DFT results

rVV10 gives C₁₇H₁₀N₅O₈Se₄ (P1̄) a Voigt–Reuss–Hill shear modulus of 5.57 GPa, a Young's modulus (Voigt–Reuss–Hill average) of 14.96 GPa and a Voigt-Reuss-Hill Poisson ratio ν_VRH of 0.342. optPBE-vdW predicts that AgBiTe2 (R3m) has a wavenumber of the lowest-lying optical phonon at the Brillouin zone centre (negative if imaginary) of 14.83 cm⁻¹. DFT-PBEsol gives Mg4La2PtAg (Amm2) (remark: without LO-TO splitting) a highest Γ-point phonon frequency of 253 cm⁻¹. DFT-PBEsol gives the silver lanthanum gallium oxide Ag₃LaGa₂O₆ (C2/m) (uniaxially strained by -2% along [100]) (remark: doubtful) a hole effective mass m_h* harmonically averaged over directions of 1.849 mₑ. DFT-PBEsol predicts that Hf₂Co₃Ga intermetallic (R3̄m) has an electronic density of states near the Fermi level (within about 0.2 eV) of 0.858 states/eV per atom. LAK gives ordered AgSbSe₀.₅S₂.₅ (Cm) an electronic density of states near the Fermi level (within about 0.2 eV) of 0.470 states/eV per atom. hybrid DFT (HSE06) predicts that YAgAl intermetallic (C2/m) has an electronic density of states near the Fermi level (within about 0.2 eV) of 0.432 states/eV per atom. DFT-PBEsol gives MoPtPdCu intermetallic (F4̄3m) (remark: doubtful: the cell is unstable against strain in DFT) a second-order elastic constant C11 of 168.6 GPa, a second-order elastic constant C12 of 270.5 GPa and a second-order elastic constant C44 of 76.04 GPa. LAK predicts that GeSn2 (P-3m1) (remark: doubtful: it includes the strain energy of another functional's geometry) has a ΔE_f of 0.1 eV/atom. DFT-PBEsol predicts that the calcium silver gold oxide Ca₄AgAuO₆ (Cmcm) (under 20 GPa pressure) has an atomic volume of 12 Å³/atom. DFT (r2SCAN) gives CuCN₂ (R3̄m) a lattice parameter a of 3.163 Å, a cell length c of 13.96 Å, a ρ_calc of 4.265 g/cm^3, an avg. NN distance r_NN of 1.457 Å, a d_min(N–first shell) of 1.233 Å and a maximum first-shell N–neighbour separation r_max of 1.233 Å. r²SCAN+rVV10 gives the iron gallium selenide Fe₂Ga₂Se₅ (P3̄m1) (remark: not the ground state) a magnetic moment per atom of 0.9 μB per atom. vdW-DF gives Rh₂NiCu₂Al₅ intermetallic (Cm) (remark: doubtful: it includes the strain energy of another functional's geometry) a ΔE_f of -0.5 eV/atom. rev-vdW-DF2 predicts that the titanium tin platinum sulfide TiSnPtS₆ (R3) has an average electron effective mass of 1.14 mₑ. PET-OMat-S (machine-learned potential) gives the titanium niobium antimonide Ti₂NbSb (P4/mmm) a wavenumber of the lowest-lying optical phonon at the Brillouin zone centre (negative if imaginary) of 135.1 cm⁻¹. DFT (LDA) gives the gold indium bismuth antimonide Au₉In₃Bi₂Sb (R3) (under 8 GPa pressure) an electronic density of states near the Fermi level (within about 0.4 eV) of 0.325 states/eV per atom. DFT-PBEsol gives ordered Hf₃Al₀.₅Ga₀.₅ (P6̄m2) an electronic density of states near the Fermi level (within about 0.2 eV) of 0.771 states/eV per atom. r²SCAN+D3(BJ) gives ordered SbGaS₀.₅Se₂.₅ (P3̄m1) (uniaxially strained by +1% along [112̄0]) an electronic density of states near the Fermi level (within about 0.2 eV) of 0.140 states/eV per atom, an elastic strain energy of 0.575 meV per atom and an axial stress under uniaxial loading (tensile positive) of 0.791 GPa. DFT (r2SCAN) predicts that Pt5Ni4Co (P4/mmm) has a magnetic moment per atom of 0.7 μB per atom. HSEsol gives Mn₅FePt₂Ni₈ intermetallic (P1̄) (biaxially strained by -1% in the (001) plane) a calculated band gap of 0.0 eV. DFT-PBEsol predicts that ordered CuCo₂Sn₀.₇₅Si₀.₂₅ (R3̄m) (under 4 GPa pressure) (remark: doubtful: the average over energy may be far from the value at the Fermi level itself, and can even change the other way) has an electronic density of states near the Fermi level (within about 0.4 eV) of 1.048 states/eV per atom. DFT (r2SCAN) predicts that the lithium vanadium oxide Li₃VO₄ (P2/c) (uniaxially strained by -2% along [010]) has an average electron effective mass of 3.30 mₑ. WC predicts that InGeTe₂ (Fd3̄m) (remark: doubtful: it includes the strain energy of another functional's geometry) has a total-energy difference E − E(ordered R3̄m) of 2.333 meV per atom. In experiments on Sn4Au (Ccce), a = 6.516 Å (298 K, Bond X-ray diffractometry, on the paper's own axes). In experiments on unstrained Sn4Au (Aea2), the density is 8.931 g/cm³ (297.8 K, specific gravity of alloy at this composition). DFT (r2SCAN) predicts that η-Sn₄Au (Ccce) (biaxially strained by +2% in the (001) plane) has a lattice parameter a of 6.623 Å, a unit-cell parameter b of 12.28 Å, a cell length c of 6.411 Å, a ρ_calc of 8.560 g/cm^3, an avg. NN distance r_NN of 2.910 Å and a d_min(Sn–first shell) of 2.910 Å.